Within rMS-RPBEl, ordered TaW₀.₅Mo₀.₅ (space group P4/mmm, no. 123) is found to have a calculated band gap of 0.0 eV.
Within PBEsol, NaLa2TaS3O3 (space group Pc) (remark: doubtful: the cell and its end members may not have kept one structure) is found to have an energy of mixing from NaLa2TaO6 and NaLa2TaS6 in the P21/c structure of 30.53 meV/atom.
fluorite-type SrCl₂ (space group Fm3̄m, no. 225) (under uniaxial strain of -2.4% in the [110] direction) was studied in rVV10 (remark: without LO-TO splitting), where its top optical phonon equals 189 cm-1.
Within PBEsol, Sr₂ScAg₃ (space group P4/mmm, no. 123) is found to have a lowest optical phonon at the zone centre (negative if imaginary) of 50.59 cm⁻¹, a resistivity from phonons at 300 K (in the basal plane) of 22.59 μΩ cm, a resistivity from phonons at 300 K (along c) of 38.00 μΩ cm, an electron-phonon coupling constant λ of 0.364 and an electrons' mean free path at 300 K of 5.689 nm.
HfVO₄ (space group I4₁md, no. 109) was studied in r2SCAN, where its volume equals 11 Å³/atom.
Within r2SCAN+rVV10, NbVO5 (space group Pmn21) (+2.4% biaxial strain in the (001) plane) is found to have a calculated smallest direct gap of 2.421 eV.
Within HSE06, Sr₂Bi₂O₂Se₃ (space group C2/m, no. 12) is found to have a volume of 25 Å³/atom. As measured, Sr2Bi2O2Se3 (P21/c) has a volume of 24.33 Å³/atom (295 K, diffraction).
Zr₂Te (space group P6₃/mmc, no. 194) (fixed Zr₂Se cell) was studied in optPBE-vdW, where its lowest optical phonon at the zone centre (negative if imaginary) equals 74.72 cm⁻¹.
Within HISS+SOC, cubic antiperovskite Sr₃PbO (+2% biaxial strain parallel to (110), zero out-of-plane strain) is found to have an energy relative to the unstrained cell of 8.077 meV/atom and a mean in-plane stress, positive in tension of 2.231 GPa.
CsRbPdF₄ (space group Pmmm, no. 47) was studied in WC, where its calculated smallest direct gap equals 1.728 eV.
Within LDA, Bi2Te3-type In₂Te₃ is found to have a volume of 29 Å³/atom. Experimentally, In2Te3 (F-43m) has a volume of 35.18 Å³/atom (diffraction).
BaMgLa2O5 (space group Immm) was studied in HSE06, where its calculated smallest direct gap equals 4.272 eV.
MgSnCl₆ (space group R3̄, no. 148) was studied in r2SCAN+D3(BJ), where its lowest optical phonon at the zone centre (negative if imaginary) equals 96.43 cm⁻¹, its mean electronic relative permittivity equals 3.483 and its long-wavelength refractive index (mean over directions) equals 1.866.
Within PBEsol, Cs₂AuP (space group Cmcm, no. 63) is found to have a bulk modulus of 19 GPa.
Within PET-MAD-S 1.6 (machine-learned potential), CsAu₂F₃ (space group Immm, no. 71) (remark: without LO-TO splitting) is found to have a top optical phonon of 475 cm-1.
Within HISS+SOC, ordered PbSe₀.₈Te₀.₂ (space group R3̄m, no. 166) (+1% isotropic strain within the (0001) plane) is found to have a calculated band gap of 0.2 eV.
Within OFR2, Rh₂Ge (space group P6̄2m, no. 189) is found to have an energy of formation of -0.3 eV/atom.
Within r2SCAN+SOC, ordered ScTe₀.₅S₀.₅ (space group R3m, no. 160) (+2% isotropic strain within the (112̄0) plane) (remark: doubtful: the average over energy may be far from the value at the Fermi level itself, and can even change the other way) is found to have a density of states within about 0.2 eV of the Fermi level of 0.222 states/eV per atom.
Within LDA, VIr₂Rh (space group P4/mmm, no. 123) (-2% isotropic strain within the (110) plane) is found to have a volume of 13 Å³/atom.
Within HSE06, Ga₅B₃P₈ (space group R3m, no. 160) is found to have a calculated smallest direct gap of 1.770 eV.
CdZn3O4 (space group R3m) was studied in PET-MAD-S 1.6 (machine-learned potential), where its elastic constant C44 equals 22.81 GPa, its Poisson's ratio (Hill average) equals 0.392, its longitudinal speed of sound in a polycrystal equals 5.361 km/s, its transverse speed of sound in a polycrystal equals 2.256 km/s and its elastic Debye temperature equals 324.9 K.
TiZr3 (space group Pmm2) was studied in PET-OMAD-S (machine-learned potential), where its energy of formation equals 0.0 eV/atom.
BSeCl (space group Amm2, no. 38) (+2% [010] uniaxial strain, lateral dimensions fixed) was studied in LDA, where its calculated smallest direct gap equals 1.702 eV.
Within r2SCAN+SOC, ScNi5 (space group Cmmm) is found to have a density of states within about 0.2 eV of the Fermi level of 0.833 states/eV per atom, a largest spin moment on one atom of 0.536 μB and a largest orbital moment on one atom, in size of 0.038 μB.
PdPt₅Cu₂ (space group I4/mmm, no. 139) was studied in r2SCAN, where its density of states within about 0.4 eV of the Fermi level equals 1.170 states/eV per atom, its highest zone-centre vibration of the computed cell equals 227.2 cm⁻¹ and its energy of mixing from Pt3Cu and Pd3Cu in the P4/mmm structure equals -17.70 meV/atom.
Within PBEsol, Zn₃AsI₃ (space group Pm, no. 6) is found to have an energy of formation of -0.5 eV/atom.
Sc3ZnN (space group Pm-3m) was studied in LDA (remark: doubtful: the average over energy may be far from the value at the Fermi level itself, and can even change the other way), where its density of states within about 0.2 eV of the Fermi level equals 1.083 states/eV per atom.
B19 VPt (under uniaxial strain of +1.5% in the [001] direction) was studied in r2SCAN, where its lowest optical phonon at the zone centre (negative if imaginary) equals 84.37 cm⁻¹.
Within SG4, Pb2CdS3 (space group Immm) (+4.5% biaxial strain in the (001) plane) is found to have a volume of 25 Å³/atom.
CdHgZn₂TeSe₃ (space group Cm, no. 8) was studied in PBEsol, where its bulk modulus equals 54 GPa.
Within MS-B86bl, Zr₂WTiSi₄ (space group Pm, no. 6) is found to have a density of states within about 0.2 eV of the Fermi level of 0.525 states/eV per atom.
Sr₂Ru₄Si₂AsP (space group Amm2, no. 38) (under uniaxial strain of -2% in the [010] direction) was studied in PBEsol, where its lowest optical phonon at the zone centre (negative if imaginary) equals 118.4 cm⁻¹.